hexagonal BaBr2, +3% axial strain along [1-100] at fixed cross-section
functional: TM
calculated band gap: 3.76 eV

CSi in P-6m2, under 1 GPa
functional: rev-vdW-DF2
volume: 13.4 Å³/atom
expt.: CSi (R3m) at ambient pressure: volume = 10.33 Å³/atom (diffraction)

Ag2IrNiCu2Al2 in P-4m2
functional: PET-OMat-S (machine-learned potential)
volume: 14.0 Å³/atom

AsGa3N3Sb in P3m1
functional: hybrid DFT (HSE06)
density of states within about 0.2 eV of the Fermi level: 0.192 states/eV per atom
elastic constant C11: 147.3 GPa
elastic constant C12: 78.57 GPa
elastic constant C13: 3.72 GPa
elastic constant C33: 31.46 GPa
elastic constant C44: -2.54 GPa

CsKSe in P4/nmm
functional: DFT (r2SCAN)
hole mass (harmonic mean over directions): 1.741 m_e

CrMoTa2 in Fm-3m
functional: DFT (r2SCAN)
density: 13.46 g/cm³
mean distance to the nearest neighbour: 2.734 Å
lattice constant a: 6.313 Å
mean distance from the Ta site to its 8 nearest neighbours: 2.734 Å

InNa5O4 in C2/m
functional: DD-r2SCANH+SOC
calculated band gap: 3.41 eV

HfK2Li2Te4 in C222
functional: DFT-PBEsol
volume: 33.0 Å³/atom